DFT results

At the r2SCAN level, Pb₅Sn₄Te₁₀ in R3̄m shows a formation energy of -0.3 eV per atom. At the r²SCAN+D4 level, β-zirconium nitride chloride shows a computed band gap of 2.1 eV. Measurements on it find a band gap of 2.5 eV. At the rev-vdW-DF2 level, La₂TeI₂ in R3̄m shows a magnetic moment of 0.0 μB per atom. According to r2SCAN, Sc₂Co₃Si₅ in P4/mnc (remark: the magnetic order is undecided) has a magnetic moment of 0.0 μB per atom. According to vdW-DF-cx, the LuTeCl(100) surface in C2/m has a surface energy of 0.1 J/m². At the r2SCAN level, BaSr₄O₅ in I4/m (remark: no self-trapped carrier was found) shows a hole self-trapping energy of 0.00 eV. According to r²SCAN+rVV10, Li₁₁Ta₃O₁₂F₂ in C2/m has a formation energy of -2.8 eV per atom. According to r2SCAN, Ca₂Pd₆B in P4/mmm has a volume of 16 Å³ per atom. According to VASP (PBEsol with hybrid band edges), ZnTe with 10% CdTe, doped with 10^17.85 cm⁻³ As, grown at 1000 °C with anion share 0.5 has a log10 of the holes per cm³ of 17.75, an acceptor level of 0.0519 eV, a log10 of the compensating charge per cm³ of 14.89 and a supersaturation of -0.657 eV. According to r2SCAN, Ba₂Rh₃Ga in R3̄m has a volume of 21 Å³ per atom. According to r2SCAN, K₂₆Si₆O₂₅ in P3 has a volume of 19 Å³ per atom. According to rev-vdW-DF2, Rb₂CdF₄ in I4/mmm has a formation energy of -2.6 eV per atom. According to HSE06, HgAs₂O₆ in P3̄1m has a computed least direct gap of 3.52 eV. According to HSE06, perovskite potassium zinc fluoride has a computed band gap of 6.4 eV. According to vdW-DF3-opt2, Bi2HgTe4 in R-3m has a volume of 33 Å³ per atom. According to r2SCAN, HfO2: polar orthorhombic HfO2 with 3 Si and 1 H added, and 3 Hf removed, in charge state −1, structure b54c11 has an energy from the start of -2.32 eV. According to PBEsol ΔSCF, scaled to measurement, α-Sr3(PO4)2 in R-3m has an energy of Ce³⁺'s lowest 4f-5d absorption of 4.38 eV and an energy of Ce³⁺'s 5d-4f emission of 3.95 eV. At the DFT code (PBEsol) level, Si: silicon with 1 B and 3 N added, and 3 Si removed, structure fef710 shows an energy from the start of 0.85 eV. At the r2SCAN level, Li₂InGaS₄ in P2₁ shows a computed least direct gap of 3.11 eV. According to HSE06, PbThBr6 in P-6 has a computed band gap of 3.9 eV. According to r2SCAN, GeSi₂O₆ in C2 has a formation energy of -2.6 eV per atom. At the PBEsol level, Li4MoO5 in C2/c shows a magnetic moment of 0.0 μB per atom. At the r2SCAN level, spinel zinc gallate shows an electronic permittivity by r2SCAN of 3.85. Measurements on it find an electronic permittivity of 3.78 (single crystal, infrared ellipsometry). At the r2SCAN level, Nd₃Cu₄Si₄ in Immm shows a density of 6.68 g/cm³, an energy above competing phases of 63 meV/atom and a states at Fermi level of 0.22 per eV per atom.